{"formula": "Rb2WF4Cl2", "sg": "P4/mmm", "xc": "PBEsol", "electronic density of states near the Fermi level (within about 0.2 eV) [states/eV per atom]": 0.897}
{"formula": "Zr4IrCu3", "sg": "P4/mmm", "xc": "MACE-MPA-0 (machine-learned potential)", "G_H [GPa]": 33.69, "polycrystalline Young's modulus (Hill) [GPa]": 92.38, "elastic constant C11 [GPa]": 152.1, "elastic constant C12 [GPa]": 106.9, "elastic constant C13 [GPa]": 105.0, "elastic constant C33 [GPa]": 137.8}
{"formula": "InAuO", "sg": "Cmme", "case": "at 15 GPa", "xc": "PET-OMat-S (machine-learned potential)", "mean atomic volume [Å3/atom]": 16}
{"formula": "Gd3LaB24", "sg": "P4/mmm", "xc": "PBE+U", "formation energy [eV per atom]": -0.5}
{"formula": "Al3BiAsSb", "sg": "P3m1", "xc": "LDA", "lowest optical phonon frequency at Γ (imaginary shown as negative) [cm⁻¹]": 39.93}
{"formula": "YNbO4", "sg": "P-4m2", "case": "P = 1.5 GPa", "xc": "LDA", "mean atomic volume [Å3/atom]": 11, "experiment": "YNbO4 (C2/c) at ambient pressure: volume = 12.36 Å³/atom (diffraction)"}
{"formula": "InTe", "sg": "R3m", "xc": "PBE+D3(BJ)", "mean atomic volume [Å3/atom]": 35, "experiment": "InTe (Fm-3m): volume = 29.22 Å³/atom (diffraction)"}
{"formula": "Sc2ZnPb", "sg": "P4/mmm", "xc": "PBEsol", "lowest optical phonon frequency at Γ (imaginary shown as negative) [cm⁻¹]": 86.25}
{"formula": "TiMo", "sg": "C2/m", "case": "[001] axis strained uniaxially by +1.5%", "xc": "PET-OMat-S (machine-learned potential)", "E(ε) − E(0) [meV/atom]": 1.347, "uniaxial tensile stress (negative in compression) [GPa]": 1.781}
{"formula": "VFeC", "sg": "P3m1", "xc": "PBEsol", "remark": "doubtful", "net spin moment [μB/atom]": 0.4}
{"formula": "SnGeBi4Se8", "case": "free-standing 2D crystal, +1.2% in-plane biaxial strain", "xc": "r2SCAN", "E(ε) − E(0) [meV/atom]": 1.783, "average in-plane stress (tensile positive) [N/m]": 1.117}
{"formula": "Hg2Ga2SSe3", "case": "free-standing 2D crystal, keeping the In2Ga2SSe3 lattice", "xc": "PBE", "electronic density of states near the Fermi level (within about 0.2 eV) [states/eV per atom]": 0.608}
{"formula": "ordered W0.5Mo0.5S2", "case": "free-standing 2D crystal, -1.5% in-plane biaxial strain", "xc": "PBE", "electron affinity [eV]": 4.0}
{"formula": "ScInN2", "sg": "P4/mmm", "xc": "PBEsol", "theoretical band gap [eV]": 0.6}
{"formula": "PtSi", "sg": "P213", "xc": "AM05", "electronic density of states near the Fermi level (within about 0.2 eV) [states/eV per atom]": 0.229}
{"formula": "ordered W0.5Mo0.5Se2", "case": "free-standing 2D crystal, +2% in-plane biaxial strain", "xc": "PBEsol", "orientationally averaged effective hole mass (harmonic average) [m_e]": 0.501, "E(ε) − E(0) [meV/atom]": 10.62, "average in-plane stress (tensile positive) [N/m]": 2.730}